When tetragonal InAl2Rh3 in No. 123 is calculated with HSE06, the computed VBM–CBM gap is 0.00 eV.

We ran HSE06 on rhombohedral Sc4ZnMgO8 in No. 160 and found that its computed VBM–CBM gap is 5.74 eV.

We ran HSE06 on tetragonal Pt4Mo in No. 87 (+1% biaxial strain in the (001) plane, other dimensions held) and found that its computed VBM–CBM gap is 0.00 eV.

When tetragonal Sn2Ru2LaCa in No. 99 (+1.5% biaxial strain in the (001) plane) is calculated with r2SCAN, the computed VBM–CBM gap is 0.00 eV.

When monoclinic Ga4InP4Sb in No. 8 is calculated with HSE06, the computed VBM–CBM gap is 1.47 eV.

When SrGdO4 in Cm is calculated with HSE06 (remark: doubtful: the cells may be in different spin or electronic states, so their differences needn't come from the stated change), the computed VBM–CBM gap is 2.02 eV.

When Ga5Al3N7As in P3m1 is calculated with HSE06, the computed VBM–CBM gap is 0.00 eV.

When monoclinic Ge3S5Se in No. 8 is calculated with HSE06+D3(BJ), the computed VBM–CBM gap is 0.94 eV.

When trigonal ordered Sn0.25Si0.75 in No. 164 is calculated with HSE06, the computed VBM–CBM gap is 0.44 eV.

When Li7Zn in Fm-3m is calculated with r2SCAN, the computed VBM–CBM gap is 0.00 eV.

When CaBi2SnO6 in R3 (at 6 GPa) is calculated with TASK, the computed VBM–CBM gap is 4.31 eV.

We ran sX-LDA on α-O in C2/m (at 4.5 GPa) and found that its computed VBM–CBM gap is 5.46 eV.

When monoclinic SnPb2MgS4 in No. 12 (on the lattice of MgPb2SnSe4) is calculated with HSE06, the computed VBM–CBM gap is 1.24 eV.

We ran evGW0@r2SCAN on cubic RuHfTe in No. 216 and found that its computed VBM–CBM gap is 0.48 eV.

When trigonal Ga2WV3C2 in No. 156 is calculated with LDA, the computed VBM–CBM gap is 0.00 eV.

When Ti6PdSb2 in P-62m is calculated with r2SCAN, the computed VBM–CBM gap is 0.00 eV.

We ran SCAN+rVV10 on YSH in P63/mmc (+2% biaxial strain in the (11-20) plane, other dimensions held) and found that its computed VBM–CBM gap is 2.45 eV.

When hexagonal WTiCAs in No. 186 is calculated with r2SCAN, the computed VBM–CBM gap is 0.00 eV.

We ran vdW-DF3-opt2 on columbite-type tin(IV) oxide and found that its computed VBM–CBM gap is 1.07 eV. Measurements on SnO2 (Pbcn) find a band gap of 3.74 eV (film, optical transmission).

When epsilon-InSe in P-6m2 (+2.4% biaxial strain in the (0001) plane, other dimensions held) is calculated with HLE17, the computed VBM–CBM gap is 0.57 eV. Experimentally, unstrained InSe (P-6m2) has a band gap of 1.31 eV (4 K, near-band-edge photoluminescence peak).

We ran HISS on rhombohedral RhNaTe2 in No. 166 and found that its computed VBM–CBM gap is 0.84 eV.

We ran r2SCAN-L on rhombohedral TaZrPb2O6 in No. 160 and found that its computed VBM–CBM gap is 0.00 eV.

When orthorhombic HgZnRh4Nb2 in No. 65 is calculated with PBEsol+DMFT, the computed VBM–CBM gap is 0.00 eV.

We ran HISS on orthorhombic ordered In0.75Al0.25As in No. 25 and found that its computed VBM–CBM gap is 1.35 eV.